Calculated properties

## monoclinic K2Li2TiSe4 in C2/m
DFT (PBEsol) results
lowest optical phonon at the zone centre (negative if imaginary): -167.5 cm⁻¹

## tetragonal LaIrIn3 in I4mm
DFT-LDA results
density of states within about 0.2 eV of the Fermi level: 0.565 states/eV per atom

## tetragonal Fr5CuO2Te in P4/mmm, -2% isotropic strain within the (110) plane
r2SCAN+D3(BJ)-ATM results
volume: 38.8 Å³ per atom

## monoclinic Na2SrI4 in C2/m
PET-OMat-S+D3(BJ) (machine-learned potential) results
remark: without LO-TO splitting
highest zone-center phonon: 168 cm⁻¹

## tetragonal KAgO in P4/nmm
DFT-LDA results
formation energy: -0.64 eV per atom

## wolframite-type NiMoO4 in P2/c, +2% isotropic strain within the (010) plane
MACE-MPA-0 (machine-learned potential) results
remark: not the ground state; without LO-TO splitting
highest zone-center phonon: 778 cm⁻¹
experimental value: unstrained NiMoO4 (P2/c): highest zone-centre phonon = 852 cm⁻¹ (polycrystal, 295 K, Raman spectroscopy)

## orthorhombic Ca2PF in Pmmn, +2% isotropic strain within the (001) plane
evGW0@r2SCAN results
calculated smallest direct gap: 2.778 eV

## tetragonal CuPdNi2Ge2 in P4mm
DFT (PBEsol) results
volume: 13.2 Å³ per atom

## hexagonal HfZrNi4Al2 in P-6m2
DFT (PBEsol) results
phonon-limited resistivity at 300 K: 20.8 μΩ cm

## monoclinic FeC2N2SeS in Cm
rVV10 results
remark: not the ground state
volume: 17.5 Å³ per atom

## Ti2Zn2Sn in Cmmm
r2SCAN meta-GGA results
volume: 16.5 Å³ per atom

## rhombohedral Zr2GaN in R3m
r2SCAN meta-GGA results
resistivity from phonons at 300 K (in the basal plane): 27.84 μΩ cm
resistivity from phonons at 300 K (along c): 57.30 μΩ cm
electron-phonon coupling constant λ: 0.474
electrons' mean free path at 300 K: 5.587 nm

## orthorhombic ZrS2 in Pca2_1
HSE06 hybrid DFT results
calculated band gap: 1.76 eV
experimental value: ZrS2 (1T, P-3m1): band gap = 1.68 eV

## hexagonal BaPdP in P6_3/mmc
DFT (PBEsol) results
shear modulus (Hill average): 30.26 GPa
Young's modulus (Hill average): 80.20 GPa
elastic constant C11: 133.9 GPa
elastic constant C12: 82.47 GPa
elastic constant C13: 40.84 GPa
elastic constant C33: 108.6 GPa

## tetragonal CoNi3 in I4/mmm
EAM (force field) results
lowest optical phonon at the zone centre (negative if imaginary): 205.4 cm⁻¹

## tetragonal O in P4_2/mnm
r2SCAN+D3(BJ) results
lowest optical phonon at the zone centre (negative if imaginary): -38.78 cm⁻¹